Mg3Ge2ZnO6 (space group Pm) was studied in rVV10, where its hole mass (harmonic mean over directions) equals 2.378 m_e.
Within DFT (PBEsol), rhombohedral ordered In₀.₆Ga₀.₄P₀.₈Sb₀.₂ (space group R3m, No. 160) ((0001) biaxial strain, ε = -0.8%) (remark: without LO-TO splitting) is found to have a highest zone-center phonon of 353 cm-1.
Within DFT (PBEsol), Mo3VSi4 (space group Pmmm) is found to have a lowest optical phonon at the zone centre (negative if imaginary) of -132.5 cm⁻¹.
CoPtSi4 (space group P4/mmm) was studied in DFT (r2SCAN) (remark: doubtful: the cell and its end members may not have kept one structure), where its energy of mixing from CoSi2 and PtSi2 in the Fm-3m structure equals -17.82 meV/atom.
Within AM05, tetragonal ordered TaMoGe₀.₅Si₀.₅ (space group P4mm, No. 99) is found to have a volume of 15.6 Å³/atom.
Within HSE03+SOC, tetragonal ordered Zr₀.₅Ti₀.₅ZnCuIn (space group P-4m2, No. 115) is found to have a theoretical band gap of 0.00 eV.
Within PBEsol+DMFT, hexagonal ordered Hf₁.₅Ti₀.₅CN (space group P-6m2, No. 187) is found to have a largest lasting moment of a d shell in the paramagnet of 0.124 μB, a largest instantaneous moment of a d shell of 1.450 μB and a mass enhancement of the quasiparticles of 1.093.
Within vdW-DF-C09, greenockite (cadmium sulphide) (uniaxially strained by -2% along [11-20]) is found to have a volume of 25.1 Å³/atom. When unstrained CdS (P63mc) is measured, the volume is 25.12 Å³/atom (diffraction).